Calculated properties

Ca3Cd2Cu2As4 in P-3m1 was studied in DFT-HSE06, where its volume equals 21.9 Å³/atom. ZrTaSnS6 in P3m1 (under 2 GPa pressure) was studied in DFT (LDA), where its volume equals 19.3 Å³/atom. SrMgAgSi2 in I-4m2 was studied in DFT (LDA), where its volume equals 19.8 Å³/atom. ZrTaN in P4/nmm was studied in DFT-r2SCAN, where its volume equals 14.5 Å³/atom. Within DFT-HSE06, Zr3Sn in P63/mmc is found to have a volume of 22.2 Å³/atom. Experiment gives Zr3Sn (Pm-3n) a volume of 22.31 Å³/atom (diffraction). AuSCl in P-1 was studied in HSE06+D3(BJ), where its volume equals 23.1 Å³/atom. Within EAM (force field), FeAu3 in I4/mmm is found to have a volume of 15.5 Å³/atom. Within PET-MAD-S 1.6 (machine-learned potential), Na2CdThTe4 in P2/m is found to have a volume of 31.9 Å³/atom. LiCu3TiS4 in P-43m was studied in HISS, where its volume equals 18.6 Å³/atom. Within MACE-MPA-0 (machine-learned potential), CdTiTa in P4/nmm is found to have a volume of 18.9 Å³/atom. Within rVV10, Zr2SnS6 in P-3m1 is found to have a volume of 23.2 Å³/atom. Within DFT-PBEsol, CoZn2Al6 in P-62m is found to have a volume of 14.8 Å³/atom. Within DFT-HSE06, L12 Ni3Co in Pm-3m is found to have a volume of 11.1 Å³/atom. Within optPBE-vdW, GdLaO2 in C2/m is found to have a volume of 16.2 Å³/atom. Within DFT-r2SCAN, NbCo3Si4 in R3 is found to have a volume of 12.2 Å³/atom. Within MACE-MPA-0 (machine-learned potential), Ga2AlP2As in P-3m1 (under 1.5 GPa pressure) is found to have a volume of 17.0 Å³/atom. Within DFT-r2SCAN, Si3C2 in Cm ((001) in-plane biaxial strain of -0.8%) is found to have a volume of 11.8 Å³/atom. Within PET-OMat-S (machine-learned potential), TaRu2 in P63/mmc is found to have a volume of 15.3 Å³/atom. Within DFT (LDA), TlMgAlI2Br4 in C2 is found to have a volume of 30.6 Å³/atom. Within PET-MAD-S 1.6 (machine-learned potential), Ga2SnTe in I-42d is found to have a volume of 30.2 Å³/atom. Ga3VO7 in R3m was studied in r2SCAN+rVV10, where its volume equals 11.8 Å³/atom. MgCd2Cl6 in C2/m was studied in PET-OMat-S+D3(BJ) (machine-learned potential), where its volume equals 24.2 Å³/atom. Within DFT-PBEsol, Ca2SnTe3 in C2/m is found to have a volume of 31.4 Å³/atom. YPtPdIn in F-43m was studied in PET-OMat-S (machine-learned potential), where its volume equals 19.6 Å³/atom.